First-principles data

SrZn<sub>2</sub>Sb<sub>2</sub> [No. 164], +3% uniaxial strain along [11-20]; r²SCAN; ⟨ε<sub>⊥</sub>⟩: -0.729 %
YSc<sub>2</sub>InN<sub>4</sub> [No. 99], at 5 GPa; revPBE; volume per atom: 12.6 Å^3/atom
SrCaZr2O6 [P4/mmm]; SevenNet-0 (machine-learned potential); lowest Γ-point phonon frequency excluding acoustic modes (imaginary reported as negative): -148.1 cm-1
ordered Al<sub>0.25</sub>Ga<sub>0.75</sub>P<sub>0.25</sub>As<sub>0.75</sub> [No. 6]; GGA-PBEsol; crystallographic density D<sub>x</sub>: 4.623 g cm⁻³; mean nearest-neighbor separation: 2.409 Å; cell length a: 6.871 Å; cell parameter along the b axis: 3.967 Å; lattice parameter c: 6.873 Å; conventional-cell β: 109.5 °
bismuth disulfide [No. 194]; r²SCAN+D3(BJ); theoretical bandgap: 0.00 eV [expt.: BiS2 (monoclinic high-pressure phase, C2/m): band gap = 1.1 eV (powder, UV-Vis-NIR spectroscopy)]
Hf<sub>3</sub>Se<sub>4</sub>Te<sub>2</sub> [No. 164]; SCAN; electronic density of states near the Fermi level (within about 0.2 eV): 0.135 states/eV per atom
Sr2InNbO6 [Fm-3m]; r²SCAN; crystallographic density D<sub>x</sub>: 5.806 g cm⁻³; mean nearest-neighbor separation: 2.171 Å; cell length a: 8.183 Å; Nb-site bond length averaged over the 6 nearest neighbours: 1.972 Å
NiCu<sub>3</sub> [No. 12], +0.75% biaxial strain in the (001) plane; GGA-PBE; electronic density of states near the Fermi level (within about 0.2 eV): 0.519 states/eV per atom
ScAgOSe [I41md]; MACE-MPA-0+D3(BJ) (machine-learned potential); volume per atom: 17.2 Å^3/atom
In<sub>3</sub>Ga<sub>3</sub>S<sub>2</sub>Se<sub>4</sub> [No. 8], -2.25% biaxial strain in the (001) plane; SevenNet-0+D3(BJ) (machine-learned potential); volume per atom: 25.2 Å^3/atom
Mg<sub>3</sub>Cd<sub>4</sub>SeTe<sub>6</sub> [No. 8], -1% biaxial strain in the (001) plane; GGA-PBEsol; volume per atom: 32.4 Å^3/atom
half-Heusler LuNiSb [No. 216], +3.6% biaxial strain in the (111) plane; r²SCAN (remark: doubtful: so small a gap may close between the k-points); theoretical bandgap: 0.04 eV
Ge<sub>2</sub>Si<sub>3</sub>C<sub>3</sub>Sn<sub>2</sub> [No. 156]; MACE-MPA-0 (machine-learned potential); Voigt–Reuss–Hill shear modulus: 36.28 GPa; aggregate Young's modulus Y (VRH): 97.44 GPa; second-order elastic constant C<sub>11</sub>: 150.8 GPa; second-order elastic constant C<sub>12</sub>: 81.19 GPa; second-order elastic constant C<sub>13</sub>: 67.35 GPa; second-order elastic constant C<sub>33</sub>: 199.4 GPa
Ba2VNbO6 [P4/mmm], +0.75% uniaxial strain along [001]; GGA-PBEsol; volume per atom: 13.0 Å^3/atom
BiSbSTe<sub>2</sub> [No. 160], -1.2% biaxial strain in the (0001) plane; PBE+D3(BJ) (remark: doubtful); average electron effective mass: 0.28 m₀
zinc telluride [No. 216]; rSCAN (remark: without LO-TO splitting); highest Γ-point phonon frequency: 178 cm-1 [expt.: highest zone-centre phonon = 177 cm⁻¹ (zinc blende, single crystal, 300 K, off-resonance Raman)]
SiO2 [Ima2], +2% uniaxial strain along [100]; GGA-PBEsol; cell length a: 10.06 Å; cell parameter along the b axis: 8.472 Å; lattice parameter c: 5.126 Å; crystallographic density D<sub>x</sub>: 1.827 g cm⁻³; mean nearest-neighbor separation: 1.617 Å; d<sub>min</sub>(O–first shell): 1.610 Å [expt.: unstrained SiO2 (amorphous, fused quartz fiber): density = 2.2 g/cm³]
TiZrO4 [Cmmm], on the lattice of HfZrO4; GGA-PBEsol; theoretical bandgap: 1.87 eV [expt.: unstrained TiZrO4 (alloy, Pbcn): band gap = 3.65 eV (diffuse reflectance at room temperature)]
SnGeSi2O8 [Cmm2], +3.6% uniaxial strain along [100]; rigid-ion Morse (force field); volume per atom: 9.7 Å^3/atom
SbAlP<sub>2</sub> [No. 115]; SevenNet-l3i5 (machine-learned potential); volume per atom: 25.1 Å^3/atom
ordered Sn<sub>0.5</sub>Si<sub>3</sub>Ge<sub>1.5</sub>C<sub>2</sub> [No. 160]; AM05; ΔE<sub>f</sub>: 0.17 eV atom⁻¹
ordered W<sub>0.75</sub>Mo<sub>0.25</sub>Ge<sub>0.25</sub>Si<sub>1.75</sub> [No. 6], -3% biaxial strain in the (010) plane; r²SCAN; d<sub>max</sub> from Ge to its first coordination shell: 2.643 Å; lattice strain perpendicular to the (010) planes: 1.047 %
MgTe<sub>3</sub> [No. 113], -3% biaxial strain in the (001) plane; GGA-PBEsol; strain energy: 17.68 meV/atom; average in-plane stress (tensile positive): -2.829 GPa
Co<sub>2</sub>PdPt [No. 11]; GGA-PBEsol; volume per atom: 12.9 Å^3/atom
Al2Ga2P3As [Pm], -1.6% uniaxial strain along [100]; GGA-PBEsol; cell length a: 6.292 Å; cell parameter along the b axis: 3.898 Å; lattice parameter c: 6.746 Å; crystallographic density D<sub>x</sub>: 3.626 g cm⁻³; mean nearest-neighbor separation: 2.362 Å; d<sub>min</sub>(Ga–first shell): 2.350 Å
WMoSe4 [P-3m1], +0.5% biaxial strain in the (0001) plane; GFN1-xTB (tight binding); volume per atom: 19.5 Å^3/atom
ordered Na<sub>0.5</sub>Li<sub>0.5</sub>Ta<sub>0.5</sub>Nb<sub>0.5</sub>O<sub>3</sub> [No. 5], -1% biaxial strain in the (100) plane; GGA-PBE; theoretical direct band gap: 3.934 eV
ordered Sn<sub>0.25</sub>Si<sub>0.75</sub>O<sub>2</sub> [No. 115]; r²SCAN; crystallographic density D<sub>x</sub>: 2.365 g cm⁻³; mean nearest-neighbor separation: 1.629 Å; cell length a: 5.414 Å; lattice parameter c: 7.928 Å; Sn-site bond length averaged over the 4 nearest neighbours: 1.892 Å
MnFePd<sub>6</sub> [No. 123], -0.75% biaxial strain in the (001) plane; PET-OMat-S (machine-learned potential); strain energy: 0.882 meV/atom; average in-plane stress (tensile positive): -1.298 GPa
hafnium disulfide [No. 194]; LDA (VWN); theoretical bandgap: 0.00 eV [expt.: HfS2 (P-3m1): band gap = 1.96 eV (indirect)]
CaSb<sub>2</sub>Co<sub>2</sub>O<sub>7</sub> [No. 5]; PBE+U; volume per atom: 16.4 Å^3/atom
CaMg<sub>2</sub>AsBi [No. 156]; GGA-PBEsol; crystallographic density D<sub>x</sub>: 4.742 g cm⁻³; mean nearest-neighbor separation: 2.816 Å; cell length a: 4.534 Å; lattice parameter c: 7.329 Å; As-site bond length averaged over the 7 nearest neighbours: 2.891 Å